{"compound": "Ba4AgTa3O12", "space_group": "R-3m", "method": "r²SCAN", "volume [Å³/atom]": 14.7}
{"compound": "Zr5N2", "space_group": "C2/c", "method": "r²SCAN", "volume [Å³/atom]": 17.3}
{"compound": "H7ONGe2Cl6", "space_group": "R3", "method": "r2SCAN+rVV10", "volume [Å³/atom]": 16.7}
{"compound": "Mo2Nb3ScN6", "space_group": "P-6", "method": "r²SCAN", "volume [Å³/atom]": 10.6}
{"compound": "Ta2AlC", "space_group": "R-3m", "method": "r²SCAN", "volume [Å³/atom]": 14.5}
{"compound": "Ba3PdV4P8O32", "space_group": "P1", "method": "r2SCAN+U", "volume [Å³/atom]": 13.7}
{"compound": "MgNbO3", "space_group": "R3c", "method": "r²SCAN", "volume [Å³/atom]": 11.1}
{"compound": "CrW", "space_group": "Pm-3m", "method": "r²SCAN", "volume [Å³/atom]": 13.7}
{"compound": "BiLuO2", "space_group": "R-3m", "method": "r²SCAN", "volume [Å³/atom]": 17.5}
{"compound": "LaLuYO4HSe", "space_group": "R-3m", "method": "optB86b-vdW", "volume [Å³/atom]": 15.4}
{"compound": "Mo8IrSc7O32", "space_group": "C2/m", "method": "HSE06", "volume [Å³/atom]": 11.3}
{"compound": "Ti10Si3B17", "space_group": "Cmcm", "method": "PBEsol", "volume [Å³/atom]": 9.2}
{"compound": "HfY2Ca2Si3O13", "space_group": "P-1", "method": "r2SCAN+rVV10", "volume [Å³/atom]": 12.1}
{"compound": "Cd30Hg4Te", "space_group": "P3", "method": "r2SCAN+rVV10", "volume [Å³/atom]": 22.6}
{"compound": "Ni9MnO10", "space_group": "C2/m", "method": "r2SCAN+U", "volume [Å³/atom]": 9.3}
{"compound": "Y3Sc2Ga3O12", "space_group": "Ibca", "method": "r²SCAN", "volume [Å³/atom]": 12.2}
{"compound": "Nb6Li5CsO12", "space_group": "P-3", "method": "r²SCAN", "volume [Å³/atom]": 11.8}
{"compound": "Al3Be2Cu5Y2", "space_group": "C2/m", "method": "r²SCAN", "volume [Å³/atom]": 14.8}
{"compound": "CsNb2Sb2", "space_group": "P-3m1", "method": "r2SCAN+rVV10", "volume [Å³/atom]": 29.9}
{"compound": "In2P3N7", "space_group": "Cmc21", "method": "r²SCAN", "volume [Å³/atom]": 12.8}
{"compound": "BiNb3O9", "space_group": "P21/m", "method": "HSE06", "volume [Å³/atom]": 12.9}
{"compound": "AlCdNaS3", "space_group": "Cc", "method": "r2SCAN+rVV10", "volume [Å³/atom]": 23.6}
{"compound": "CaNa2Br4", "space_group": "I4/mmm", "method": "r2SCAN+rVV10", "volume [Å³/atom]": 28.9}
{"compound": "Hf15Sr16PoO48", "space_group": "P-1", "method": "r2SCAN0", "volume [Å³/atom]": 13.6}
{"compound": "marcasite-type NiSe2", "space_group": "Pnnm", "method": "r²SCAN", "volume [Å³/atom]": 18.7, "lab value": "NiSe2 (Pa-3): volume 17.65 Å³/atom (diffraction)"}
{"compound": "GaZn2Co", "space_group": "Cmmm", "method": "r²SCAN", "volume [Å³/atom]": 15.5}
{"compound": "HfLa3N4", "space_group": "R-3m", "method": "r²SCAN", "volume [Å³/atom]": 16.4}
{"compound": "Ni5TaTe2", "space_group": "I4/mmm", "method": "r2SCAN+D4", "volume [Å³/atom]": 16.4}
{"compound": "Tc2MgO8", "space_group": "P-3m1", "method": "r²SCAN", "volume [Å³/atom]": 16.1}
{"compound": "KSi3As2P", "space_group": "Pbam", "method": "r²SCAN", "volume [Å³/atom]": 25.0}
{"compound": "ScTe2", "space_group": "P-3m1", "method": "vdW-DF-cx", "volume [Å³/atom]": 28.6}
{"compound": "CaTl2O2", "space_group": "R-3m", "method": "rev-vdW-DF2", "volume [Å³/atom]": 19.4}